Simulation summary

At the WC level, PbZnSeTe [P3m1, No. 156] shows a harmonic average of the effective mass of holes over crystal directions of 0.376 mₑ.
At the DFT-PBEsol level, SnGeSi4 [Imm2, No. 44] (remark: doubtful: the gap is so narrow that the bands may be inverted) shows a harmonic average of the effective mass of holes over crystal directions of 0.152 mₑ.
At the rev-vdW-DF2 level, BaGeF4 [P4/nmm, No. 129] shows a harmonic average of the effective mass of holes over crystal directions of 2.136 mₑ.
At the DFT-PBEsol level, ordered Mg0.25Zn0.75O [Amm2, No. 38] (ε_[100] = -2%, uniaxial) shows a harmonic average of the effective mass of holes over crystal directions of 0.602 mₑ, a total energy per atom referenced to zero strain of 1.912 meV per atom and a uniaxial stress (+ tensile, − compressive) of -2.434 GPa.
According to PBEsol+D3, ZnMgCa2N2I2 [Cmm2, No. 35] (lattice parameters set to Ca2MgCdN2I2 values) (remark: doubtful) has a harmonic average of the effective mass of holes over crystal directions of 1.799 mₑ.
According to DFT-r2SCAN, HfSiC2 [R3m, No. 160] (remark: doubtful) has a harmonic average of the effective mass of holes over crystal directions of 1.134 mₑ.
At the DFT-PBEsol level, monoclinic zirconia (under +2.4% shear between [010] and [001]) (remark: doubtful: the differences between the cells may be largely numerical noise or rounding) shows a harmonic average of the effective mass of holes over crystal directions of 2.422 mₑ.
At the DFT-PBEsol level, ZnMnTe2 [P-4m2, No. 115] (ε_biax = +0.75% in the (001) plane) (remark: doubtful) shows a harmonic average of the effective mass of holes over crystal directions of 0.825 mₑ.
At the r2SCAN+rVV10 level, AlSc2N3 [Immm, No. 71] (ε_biax = +3% in the (001) plane) shows a harmonic average of the effective mass of holes over crystal directions of 0.443 mₑ, a total energy per atom referenced to zero strain of 28.94 meV per atom and a mean biaxial stress (tension positive) of 14.31 GPa.
At the PW91 level, AlGa3O6 [Cm] shows a harmonic average of the effective mass of holes over crystal directions of 3.402 mₑ.
According to DFT-PBEsol, hafnium germanate (HfGeO4) [C2/m, No. 12] (remark: doubtful) has a harmonic average of the effective mass of holes over crystal directions of 2.248 mₑ.
At the DFT-PBE level, Al2Ga3InN6 [Cm, No. 8] (under uniaxial strain of +2% in the [010] direction, other dimensions fixed) shows a harmonic average of the effective mass of holes over crystal directions of 0.462 mₑ, a total energy per atom referenced to zero strain of 4.456 meV per atom and a uniaxial stress (+ tensile, − compressive) of 5.856 GPa.
According to DFT-PBEsol, TiSiO4 [I41md] (+0.75% biaxial strain in the (100) plane) has a harmonic average of the effective mass of holes over crystal directions of 1.609 mₑ.
At the PBE+D3(BJ) level, AlGaO3 [Cm, No. 8] shows a harmonic average of the effective mass of holes over crystal directions of 3.779 mₑ.
According to TASK, AlGaInP3 [P3m1, No. 156] has a harmonic average of the effective mass of holes over crystal directions of 0.307 mₑ.
According to DFT-PBEsol, TiZrSr2O6 [Fm-3m, No. 225] (remark: doubtful) has a harmonic average of the effective mass of holes over crystal directions of 1.188 mₑ.
At the DFT-PBE level, scandium aluminate (ScAlO3) [C2/c, No. 15] (under 12 GPa) shows a harmonic average of the effective mass of holes over crystal directions of 0.934 mₑ.
At the rev-vdW-DF2 level, ferroelectric orthorhombic hafnium oxide (ε_[010] = +1.6%, uniaxial) shows a harmonic average of the effective mass of holes over crystal directions of 1.751 mₑ, a total energy per atom referenced to zero strain of 2.942 meV per atom and a uniaxial stress (+ tensile, − compressive) of 5.421 GPa.
At the DFT (LDA) level, alpha-GaPO4 [P3121] (+2.4% biaxial strain in the (0001) plane) (remark: doubtful) shows a harmonic average of the effective mass of holes over crystal directions of 5.906 mₑ.
At the DFT (LDA) level, In2SeS [R3m] shows a harmonic average of the effective mass of holes over crystal directions of 0.129 mₑ.
According to SCAN, Zr3SiO8 [Amm2, No. 38] (remark: doubtful) has a harmonic average of the effective mass of holes over crystal directions of 3.290 mₑ.
At the PBE+D3(BJ) level, ZnCd2Cl6 [P-3m1, No. 164] (under uniaxial strain of +4.5% in the [11-20] direction, other dimensions fixed) (remark: doubtful) shows a harmonic average of the effective mass of holes over crystal directions of 1.570 mₑ.
As measured, CrPO4 (Cmcm) has an ordered moment of 2.55 μB (for Cr, give or take 0.1, at 5 K, by neutron diffraction, on a powder). At the DFT-PBEsol level, beta-chromium phosphate (ε_biax = -3% in the (001) plane) (remark: not the ground state) shows a harmonic average of the effective mass of holes over crystal directions of 2.405 mₑ, a largest local spin magnetic moment μ_spin of 2.794 μB, a total energy per atom referenced to zero strain of 18.11 meV per atom and a mean biaxial stress (tension positive) of -9.216 GPa.
At the RPBE level, AlYN2 [R-3m, No. 166] shows a harmonic average of the effective mass of holes over crystal directions of 0.451 mₑ.